| formula | space group | system | method | remark | result | experiment |
|---|---|---|---|---|---|---|
| sodium uranate(V) | No. 221 | - | LDA+U | - | shear modulus (VRH average) 60.14 GPa; VRH Young's modulus 159.0 GPa; C11 313.2 GPa; C12 66.53 GPa; C44 35.51 GPa; maximum local spin moment 1.061 μB | NaUO3 (Pnma): ordered moment 0.2 μB (for U, roughly, at a low temperature, by neutron diffraction, on a powder) |
| HgIn4P4Se | R3m | - | HSE | - | calculated electronic band gap 1.04 eV | - |
| Ti2WPt3 | No. 156 | P = 3 GPa | GGA-PBEsol | - | spin polarization near the Fermi level -0.14 %; maximum local spin moment 0.202 μB | - |
| La2Zn5Al3 | No. 115 | - | r²SCAN | - | K0 76 GPa | - |
| Al2MoC2 | No. 187 | - | r²SCAN | - | DOS within ~0.2 eV of EF 0.378 states/eV per atom | - |
| Lu3PdNi2 | P4/mmm | -1% biaxial strain in the (100) plane | r²SCAN+rVV10 | - | cell volume per atom 17.9 Å³ per atom | - |
| epsilon-tellurium(IV) iodide | - | +1.5% [001] uniaxial strain | r²SCAN+D3(BJ) | - | average strain perpendicular to the loading direction -0.362 % | - |
| SrIn | No. 221 | - | PET-OMAD-S (machine-learned potential) | - | shear modulus (VRH average) 12.74 GPa; VRH Young's modulus 33.59 GPa; total-energy difference E − E_R-3m -93.02 meV/atom; Voigt-Reuss-Hill Poisson ratio ν_VRH 0.319; longitudinal wave velocity of the polycrystalline aggregate 3.015 km s⁻¹; polycrystalline shear wave velocity 1.556 km s⁻¹ | - |
| Ba3P2O2Se6 | No. 164 | with the lattice vectors of Ba3P2O2S6 | HSE | - | calculated min. direct gap 1.647 eV | - |
| Ga6AlPSb6 | No. 44 | - | r²SCAN | - | formation energy per atom -0.27 eV/atom | - |
| Fe2Ni9Pb | No. 123 | with the lattice vectors of Fe2Ni9Ge | r²SCAN+rVV10 | - | magnetic moment 0.94 μ_B/atom | - |
| alpha-Sr2CrO4 | No. 139 | spiral order, spins rotating in 120° steps | r²SCAN | - | cell volume per atom 12.8 Å³ per atom | Sr2CrO4 (Pna21): volume 14.80 Å³/atom (diffraction) |
| Mo3VS8 | No. 25 | - | LDA | - | DOS within ~0.4 eV of EF 0.298 states/eV per atom | - |
| RbZn2Br5 | No. 5 | with the lattice vectors of RbZn2I5 | WC | doubtful | hole effective mass (harmonic mean over directions) 2.598 m_0 | - |
| Nb4GaC2P | No. 187 | P = 1.5 GPa | GGA-PBEsol | - | DOS within ~0.2 eV of EF 0.369 states/eV per atom | - |
| NiAs-type ZrTe | P63/mmc | - | HSE | - | DOS within ~0.2 eV of EF 0.240 states/eV per atom; total-energy difference E − E_P-6m2 90.07 meV/atom | - |